First-principles data

HSEsol run on LaOBr (P4/nmm, #129) finished: calculated Eg = 5.08 eV; vs observed: band gap 5.35 eV (powder, diffuse reflectance)
r²SCAN+U run on FeBO₃ (Pnma, #62) finished: K0 = 186 GPa; vs observed: FeBO3 (R-3c): bulk modulus 188 GPa (synchrotron powder XRD in a diamond anvil cell at room temperature)
DFT (r2SCAN) run on GdZr2B6 (P63/mmc) finished: average volume per atom = 11.0 A^3/atom
DFT (r2SCAN) run on BiAgCs₂F₆ (Fm-3m, #225) finished: high-frequency dielectric constant ε∞ (r2SCAN) = 2.80
DFT (r2SCAN) run on Gd2Au2Cd (P4/mbm) finished: shear elastic modulus = 29 GPa, Young's modulus E = 79 GPa
hybrid DFT (HSE06) run on AlLiRb₂F₆ (P-3m1, #164) finished: calculated Eg = 9.11 eV
DFT (r2SCAN) run on Zr₃YGdN₅ (Cm, #8) (remark: the magnetic order is undecided) finished: largest atom-resolved magnetic moment = 6.87 μB, magnetic polarization J = 0.62 T, magnitude of the spin polarization at the Fermi level = 2 %, energy of the lowest non-ferromagnetic order relative to the ferromagnetic state = 2 meV per magnetic atom
r²SCAN+rVV10 run on AgTaCl7 (P-1) finished: calculated Eg = 0.54 eV
r²SCAN+U run on MnPoO₃ (Pnma, #62) finished: largest atom-resolved magnetic moment = 4.23 μB, magnetic polarization J = 0.00 T, energy of the lowest non-ferromagnetic order relative to the ferromagnetic state = -27 meV per magnetic atom
DFT (r2SCAN) run on PaMo6S8 (R-3) finished: calculated smallest valence-to-conduction band separation at the same k-point = 0.51 eV
PBEsol+DMFT at 600 K with a fixed double counting, paramagnetic run on YFeNiGeSi (Imm2), double counting: fixed, kelvin: 600 finished: Eg (DMFT, paramagnetic) = 0.0 eV, DMFT mass enhancement 1/Z = 1.9, DMFT Sommerfeld coefficient Cel/T per formula unit = 19.8 mJ/(mol K²), largest long-time local moment (z component, paramagnetic DMFT) = 0.9 μB, max. local √⟨m_z²⟩ (DMFT) = 1.90 μB
vdW-DF-cx run on Bi2Sn3Br6 (R-3m) finished: formation energy per atom = -0.58 eV per atom
r²SCAN+rVV10 run on CuAsCl (P-3m1) finished: average volume per atom = 20.7 A^3/atom
r²SCAN+rVV10 run on Ca2SBr2 (P63/mmc) finished: magnetization M = 0.00 μ_B/atom
r²SCAN+rVV10 run on AgLi₂Sb (F-43m, #216) finished: average volume per atom = 17.9 A^3/atom; vs observed: volume 17.83 Å³/atom (diffraction)
DFT (r2SCAN) run on SnBaAg₂Se₄ (I222, #23) finished: formation energy per atom = -0.88 eV per atom
DFT (r2SCAN) run on Zr₂As (P6₃/mmc, #194) finished: magnetization M = 0.00 μ_B/atom
r²SCAN+rVV10 run on Pb₂BO₃Br (P321, #150) finished: shear elastic modulus = 16 GPa, Young's modulus E = 42 GPa
DFT (PBE) run on BaCu2Si2 (I4/mmm) finished: magnetization M = 0.00 μ_B/atom
r²SCAN+rVV10 run on CoTiO2(OH)3 (P1) finished: formation energy per atom = -1.79 eV per atom
hybrid DFT (HSE06) run on TiSnS3 (Pnma) finished: calculated smallest valence-to-conduction band separation at the same k-point = 0.92 eV
DFT (PBE) run on hexagonal Nd₂O₃, spin-unpolarized finished: average volume per atom = 15.8 A^3/atom; vs observed: Nd2O3 (P321): volume 15.35 Å³/atom (diffraction)
r²SCAN0 run on ordered K₀.₅Li₀.₅F (P4/nmm, #129) finished: calculated Eg = 10.24 eV
DFT (r2SCAN) run on Be₂CaSi₂ (I4/mmm, #139) finished: calculated Eg = 0.00 eV
r²SCAN+U run on HfFe₂LuO₆ (P2₁/m, #11) finished: calculated density = 8.83 g/cc, energy relative to competing phases = 62 meV per atom
DFT (r2SCAN) run on Al₂CuFe (Fm-3m, #225) finished: largest atom-resolved magnetic moment = 1.85 μB, magnetic polarization J = 0.00 T, magnitude of the spin polarization at the Fermi level = 0.0 %, energy of the lowest non-ferromagnetic order relative to the ferromagnetic state = -48 meV per magnetic atom
DFT (PBE) run on Cs2KRhCl6 (Fm-3m) finished: magnetization M = 0.00 μ_B/atom
DFT (r2SCAN) run on NbCsO₃ (Pbcm, #57) finished: formation energy per atom = -2.62 eV per atom
DFT (r2SCAN) run on AlNaH₄ (Cmcm, #63) finished: magnetization M = 0.00 μ_B/atom
r²SCAN+U run on Mo₂VGaO₆ (R-3, #148) (remark: the magnetic order is undecided) finished: magnetization M = 0.00 μ_B/atom
HSEsol run on AgNaS (Pnma, #62) finished: calculated Eg = 1.01 eV
HSEsol run on CsBeAuS2 (Fmmm) finished: average volume per atom = 24.6 A^3/atom